DFT results

Nb4Pt5Sn5 (I-4) / DD-r²SCANH / calculated max. energy gap near EF 1.119 eV / calculated occupied-unoccupied gap 1.119 eV
Cd3Sn3WO12 (R3), neutral O vacancy (site 1 of 4), 38-atom cell / r2SCAN meta-GGA / calculated max. energy gap near EF 1.760 eV / calculated occupied-unoccupied gap 1.760 eV
ScBiO4 (Cmmm) / DD-r²SCANH (remark: doubtful) / calculated max. energy gap near EF 2.238 eV
indium aluminum phosphide InAl₅P₆ (C222, #21), neutral interstitial P (Pᵢ), 24-atom cell / HSE06 hybrid DFT / calculated max. energy gap near EF 0.489 eV / calculated occupied-unoccupied gap 0.000 eV
lithium calcium uranium fluoride LiCaUF₈ (I4̄, #82), Mo dopant on a U site (Mo_U), 1 in 4 / HSE06 hybrid DFT (remark: doubtful) / calculated max. energy gap near EF 2.827 eV
actinium cobalt tin oxide Ac₂CoSnO₆ (C2/m, #12), Al dopant on a Co site (Al_Co), 1 in 4 / HSE06 hybrid DFT (remark: not the ground state; doubtful: the cell isn't fully relaxed) / calculated max. energy gap near EF 1.290 eV / calculated occupied-unoccupied gap 1.290 eV / total spin moment ms of the cell 8 μ_B / max. atomic spin moment ms 2.689 μ_B
lanthanum yttrium scandium oxide La₃Y₂ScO₉ (Cm, #8), Ti dopant on an Y site (Ti_Y) (site 2 of 2), 1 in 4 / DFT (PBEsol) (remark: doubtful: the moment doesn't fit the electron count, so bands are partly filled on this k-mesh) / calculated max. energy gap near EF 3.092 eV / calculated occupied-unoccupied gap 0.000 eV
ordered In₀.₈₇₅Ga₀.₁₂₅P (Fmm2, #42), Cd dopant on an In site (Cd_In) (site 1 of 3), 1 in 14 / TASK / calculated max. energy gap near EF 1.825 eV / calculated occupied-unoccupied gap 0.000 eV
wurtzite-kesterite Ag₂S₄SiZn, Sb dopant on a S site (Sb_S) (site 2 of 4), 1 in 16 / HSE06 hybrid DFT / calculated max. energy gap near EF 1.093 eV / calculated occupied-unoccupied gap 1.093 eV / total spin moment ms of the cell 1 μ_B / max. atomic spin moment ms 0.261 μ_B [lab value: undoped Ag2S4SiZn (Pc): optical gap 3.28 eV (at an unstated temperature, by diffuse reflectance spectroscopy)]
Zn2SiO4-V (Imma), Ni substituting for Si, 1 in 4 / DFT (PBEsol) (remark: doubtful: the moment doesn't fit the electron count, so bands are partly filled on this k-mesh) / calculated max. energy gap near EF 1.231 eV / calculated occupied-unoccupied gap 0.000 eV [lab value: undoped Zn2SiO4 (willemite, R-3): band gap 5.4 eV]
Ge₇S₂Se₂Te₃ (Cm, #8), Sn dopant on a Ge site (Sn_Ge) (site 6 of 7), 1 in 28 / HSE06 hybrid DFT / calculated max. energy gap near EF 0.595 eV / calculated occupied-unoccupied gap 0.595 eV
In2GaP3 (Pmn21), Si substituting for Ga, 1 in 4 / DFT (PBEsol) / calculated max. energy gap near EF 0.647 eV / calculated occupied-unoccupied gap 0.000 eV